Simulation summary

Compound & Symmetry & Case & Theory & Remark & Calculated band gap [eV] & experimental value \\
\hline
Pt$_{2}$GaSb & Pmn2$_{1}$ & -1.2% biaxial strain in the (001) plane & WC & - & 0.00 & - \\
InGaSe3 & Cm & - & HSE06@PBE & - & 0.92 & - \\
BaCaYBiO$_{6}$ & F$\bar{4}$3m & - & HSE06@PBE & - & 3.74 & - \\
GdFeO3-type LaTiO$_{3}$ & - & - & DFT (PBEsol) & doubtful: a missing or small moment may come from starting with too little spin, or none & 0.00 & band gap 0.2 eV (300 K, optical conductivity) \\
cubic perovskite CsCaCl$_{3}$ & Pm$\bar{3}$m & +3% biaxial strain in the (110) plane, other dimensions held & DFT (PBE) & - & 5.10 & - \\
PtTe & P63/mmc & at 1 GPa & hybrid DFT (HSE06) & - & 0.00 & PtTe (orthorhombic) at ambient pressure: band gap 0 eV (a metal, no gap) \\
GaAl$_{2}$Bi$_{3}$ & Imm2 & - & r²SCAN+rVV10 & - & 0.00 & - \\
NaGaSeTe & - & atomically thin sheet & revPBE & - & 0.00 & - \\
SrFeCO2 & P4/mmm & spins ferromagnetic & DFT (LDA) & - & 0.00 & - \\
Mg3SSe2 & I-4m2 & - & AM05 & - & 2.77 & - \\
Mn3ZnTe4 & P-43m & - & DFT (PBEsol) & - & 0.00 & - \\
BAlNAs & Pmc2$_{1}$ & on the lattice of BAlNP & DFT (PBEsol) & - & 0.16 & - \\
ZnInAlO4 & Imma & -3% uniaxial strain along [010] & HSE03 & - & 3.75 & - \\
Mn$_{2}$Sb & P4/nmm & +4.5% shear strain between [001] and [110] & revTPSS & not the ground state & 0.00 & - \\
ordered CdS$_{0.625}$Se$_{0.375}$ & Pm & -0.5% uniaxial strain along [001] & HSE06@PBE & - & 1.79 & - \\
MnCl$_{2}$ & C2/m & - & hybrid DFT (HSE06) & - & 4.95 & - \\
K$_{2}$Li$_{8}$NbSbO$_{10}$ & P1 & - & DFT (PBEsol) & - & 3.62 & - \\
Y$_{3}$AlO$_{6}$ & R3 & +1.6% biaxial strain in the (0001) plane, other dimensions held & HSE06@PBE & - & 6.17 & - \\
MoAs & P6$_{3}$/mmc & - & SCAN & - & 0.00 & - \\
MoTaS$_{2}$Se$_{2}$ & P$\bar{6}$m2 & on the lattice of MoReS2Se2 & DFT (LDA) & - & 0.00 & - \\
SnPbGe$_{2}$Si$_{16}$ & Pm & +4.5% biaxial strain in the (001) plane & DFT (PBE) & - & 0.00 & - \\
PbCdI4 & P3m1 & +3.6% biaxial strain in the (0001) plane & HSEsol & doubtful: the step to a band edge, which was taken from another method's bands, may not hold here & 2.81 & - \\
NaLi$_{2}$F$_{3}$ & Immm & at 4.5 GPa & HSE06@PBE & - & 10.27 & - \\
In$_{2}$GaP$_{3}$ & I$\bar{4}$m2 & -2% biaxial strain in the (001) plane & GW (G₀W₀@PBE) & - & 1.56 & - \\
Ga2InP2As & P3m1 & at 6 GPa & GW (G₀W₀@PBE) & - & 1.14 & - \\
SmS & Fm$\bar{3}$m & +1% uniaxial strain along [110] & WC & - & 0.00 & unstrained SmS (Fm-3m): band gap 0.2 eV (4f-5d transition, approximate) \\
cubic VN & - & - & hybrid DFT (HSE06) & - & 0.00 & band gap 0 eV (NaCl type, a metal, no gap) \\
BaCa2Bi2 & P-3m1 & - & GW (G₀W₀@PBE) & - & 1.65 & - \\
PdPtSn$_{8}$ & C222 & - & DFT (r2SCAN) & - & 0.00 & - \\
cubic BaTiO$_{3}$ & - & - & GW (G₀W₀@LDA) & - & 3.00 & band gap 3.41 eV (thermal gap from high-temperature equilibrium conductivity (above 600 C), conductivity minimum vs PO2) \\
W$_{5}$MoN$_{6}$ & P$\bar{6}$m2 & +1.5% biaxial strain in the (0001) plane, other dimensions held & revPBE & - & 0.00 & - \\
BaBiO$_{2}$Br & I4mm & - & HSE06@PBE & - & 2.90 & - \\